Simulation summary

Pd (Fm-3m) by PW91 -> density of states within about 0.2 eV of the Fermi energy 2.117 states/eV per atom, average v_F 2.937 10⁵ m/s
monoclinic Ga3AlN4 (#6) by GGA-PBEsol -> average volume per atom 11.1 Å^3/atom
Cu (copper), (001) facet, 10.7 Å thick film by GGA-PBE -> density of states within about 0.2 eV of the Fermi energy 0.293 states/eV per atom
VSe2 (P-3m1), sheet, 2 layers by vdW-DF-cx (remark: doubtful) -> work function 5.18 eV; vs measured: VSe2 (P-3m1): work function 5 eV (film, 1 layer, 300 K, synchrotron photoemission)
zinc blende boron monophosphide (#216), neutral B on the P site, simulation box of 54 atoms by r²SCAN (remark: doubtful) -> net spin magnetic moment per cell 0.272 μB, highest spin magnetic moment among all atomic sites 0.025 μB
chalcopyrite CuInSe2 (I-42d), (110) surface, 4.1 Å film by r²SCAN -> ionization potential (IP) 5.41 eV; vs measured: CuInSe2 (I-42d): ionisation energy 5.65 eV (single crystal, (011) face, photoelectron spectroscopy)
PtNiGeSi (P21), (100) surface, 14.6 Å film by r²SCAN -> work function 4.78 eV
orthorhombic RuFeCTe (#31), 2D form, 2L by PBE+D3(BJ) -> density of states within about 0.2 eV of the Fermi energy 0.844 states/eV per atom, spin polarisation near the Fermi level -28.43 %, highest spin magnetic moment among all atomic sites 1.339 μB
AlSb (aluminium antimonide), neutral Sb monovacancy in a sheet, 36-atom supercell, Al-rich conditions by WC (remark: doubtful: it includes the strain energy of another functional's geometry) -> E_form -0.35 eV
monoclinic SnGe7C4 (#8) by r²SCAN+D3(BJ) -> density of states within about 0.4 eV of the Fermi energy 0.115 states/eV per atom
rhombohedral HgGaAlO4 (#160), (11-20) facet, 7.8 Å thick film by GGA-PBEsol -> γ_surf 0.43 J m-2
monoclinic Ta2VC3 (#15) by GGA-PBE -> density of states within about 0.4 eV of the Fermi energy 0.434 states/eV per atom